Formula, Space group, Case, Method, Remark, Result, measured
YTaO4, "Cmc2_1, #36", -, SevenNet-l3i5 (machine-learned potential), -, bulk modulus 105 GPa, -
rocksalt YN, "Fm-3m, #225", -, PBEsol, -, volume 14 Å³ per atom, volume 14.65 Å³/atom (diffraction)
LaCuZn2Si, Imm2, -, r²SCAN, -, formation energy -0.5 eV per atom, -
KRbTiCl5, "Pmmm, #47", "m/n superlattice, m = 1, n = 1", r²SCAN, -, formation energy -2.1 eV per atom, -
InBr, "Fm-3m, #225", -, LDA, -, mean electron effective mass 0.17 electron masses, -
CaPtSi, P4/nmm, -, r²SCAN, -, density of states within about 0.4 eV of the Fermi level 0.545 states/eV per atom, -
HfNi2Si2, I4/mmm, -, HSE06, doubtful: it includes the strain energy of another functional's geometry, formation energy -0.8 eV per atom, -
AgHfZrPd, "P4mm, #99", -, MS-PBEl, doubtful: it includes the strain energy of another functional's geometry, formation energy -0.4 eV per atom, -